Simulation summary

When EuO6Pb2Sb [R-3] is calculated with r²SCAN, the magnetization M is 0.60 μB per atom. When BeHLaPt [P4/nmm] is calculated with r²SCAN, the volumetric mass density is 8.81 g/cm3, the cohesion energy is 4.74 eV per atom and the density of states at the Fermi level is 0.348 per eV per atom. When Co2Mg3Y4 [P2/m] is calculated with r²SCAN, the largest atomic magnetic moment is 1.30 μ_B, the saturation magnetic polarisation J_s is 0.00 T, the abs(P(E_F)) is 0.0 % and the E(lowest non-FM order) − E(FM) is -3 meV per magnetic atom. When Cl6CsTa [P6_3mc] is calculated with HSEsol, the theoretical E_g is 4.11 eV. We ran r²SCAN on AgO6P2 [P2_1] and found that its volumetric mass density is 2.97 g/cm3, its energy relative to the most stable decomposition products is 46 meV per atom and its cohesion energy is 4.72 eV per atom. We ran HSEsol on Cl4Cu2Pd [C2/m] and found that its theoretical E_g is 1.54 eV. We ran r²SCAN on CoSb2Zr2 [Pn-3m] and found that its V/N is 21.7 Å^3/atom. When Li11Rh3Sm2 [P4/mmm] is calculated with r²SCAN (remark: 4f moments left out), the magnetization M is 0.00 μB per atom. We ran r²SCAN on Suzuki-type Cl8MgNa6 and found that its compression modulus is 24 GPa. When Ca2Cl6V [R-3] is calculated with PBE, the formation enthalpy is -2.02 eV per atom. We ran PBE on Au2BiSr2 [P4/mbm] and found that its formation enthalpy is -0.76 eV per atom. When ITl [P6_3/mmc] is calculated with r2SCAN+rVV10, the V/N is 52.5 Å^3/atom. As measured, ITl (Pm-3m) has a volume of 36.99 Å³/atom (diffraction). When TiTaMoB6 [P-6m2] is calculated with r²SCAN, the volumetric mass density is 8.20 g/cm3, the energy relative to the most stable decomposition products is 66 meV per atom, the cohesion energy is 6.87 eV per atom and the density of states at the Fermi level is 0.37 per eV per atom. We ran PBEsol+DMFT at 600 K, paramagnetic on Br8Mn3Tl2 [R-3m] and found that its largest single-axis instantaneous local moment from dynamical mean-field theory is 4.87 μ_B, its DMFT long-time local moment along one axis in the paramagnetic state, maximum over sites is 4.9 μ_B and its paramagnetic bandgap E_g calculated with DMFT is 4.1 eV. We ran r²SCAN on GaLiS2 [I-42d] and found that its magnetization M is 0.00 μB per atom. We ran DD-r2SCANH with spin-orbit coupling on CuGaGeS4 [I-4] and found that its theoretical E_g is 3.26 eV. When AuCs2I [R-3m] is calculated with HSE06, the theoretical E_g is 3.53 eV. We ran r2SCAN with spin-orbit coupling on Ba2BiH [P4/nmm] and found that its VB-edge spin splitting Δ_v from r2SCAN is 0.000 meV, its α_R (VBM, r2SCAN) is 0.00 eV Å, its CBM spin splitting (r2SCAN) is 0.000 meV, its r²SCAN conduction-band-edge Rashba constant is 0.00 eV Å and its valley splitting Δ_v of the valence band edge at the r²SCAN level is 0.000 meV. We ran r2SCAN+rVV10 on Pt2Se4Th [I4_1/a] and found that its volumetric mass density is 9.73 g/cm3, its energy relative to the most stable decomposition products is 70 meV per atom and its cohesion energy is 5.22 eV per atom. We ran r²SCAN on K4MgP2 [R-3m] and found that its V/N is 36.5 Å^3/atom. We ran optB86b-vdW on I2SiTm2 [R-3m] (remark: 4f levels left out) and found that its theoretical E_g (freestanding monolayer) is 0.00 eV. When LiLa(CN2)2 [P21/m] is calculated with HSE06, the theoretical minimum direct energy gap is 4.58 eV. We ran r²SCAN on rhombohedral CsGeBr3 [R3m] and found that its volumetric mass density is 4.03 g/cm3 and its cohesion energy is 2.95 eV per atom. We ran HSE06 on RbOsO3F3 [R3] and found that its theoretical minimum direct energy gap is 4.29 eV.